Computed values

Ba2TbVO6 (Fm-3m, cubic) was studied in r2SCAN, where its volume equals 14.2 Å3/atom.

Within r²SCAN+U, KFe2F6 (Imma, orthorhombic) is found to have a volume of 15.4 Å3/atom.

Within r2SCAN, BaPdF4 (I4/mcm) is found to have a volume of 17.3 Å3/atom.

HgTcO4 (R-3, rhombohedral) was studied in r2SCAN, where its volume equals 22.9 Å3/atom.

Within vdW-DF3-opt2, Sr4ScSbS4 (I4/m, tetragonal) is found to have a volume of 26.7 Å3/atom.

Cr2FeC (Pnma) was studied in PBE, where its volume equals 9.5 Å3/atom.

RbAl3TeO8 (R-3m, rhombohedral) was studied in r²SCAN+rVV10, where its volume equals 15.1 Å3/atom.

NaCu3Se2 (R3m, rhombohedral) was studied in HSE06, where its volume equals 18.7 Å3/atom.

NaNi2O4 (P21/m) was studied in r2SCAN, where its volume equals 10.9 Å3/atom.

BaYMn2O5 (P4/mmm) was studied in r2SCAN, where its volume equals 12.8 Å3/atom. Experiment gives BaYMn2O5 (P4/nmm) a volume of 13.08 Å³/atom (diffraction).

FeNiB2 (Pmn21, orthorhombic) was studied in r2SCAN, where its volume equals 8.0 Å3/atom.

Within PBE, CsNbF6 (R-3m, rhombohedral) is found to have a volume of 20.8 Å3/atom. Experimentally, CsNbF6 (R-3) has a volume of 18.22 Å³/atom (diffraction).

Nb3Fe3Be2B (P-62m, hexagonal) was studied in r2SCAN, where its volume equals 11.8 Å3/atom.

Within r2SCAN, GdZr4C4N (P4/nmm, tetragonal) is found to have a volume of 13.5 Å3/atom.

Co3Ni3Pt2 (R-3m, rhombohedral) was studied in r2SCAN, where its volume equals 12.0 Å3/atom.

Within r2SCAN, KCuZnTe2 (I-4m2, tetragonal) is found to have a volume of 27.4 Å3/atom.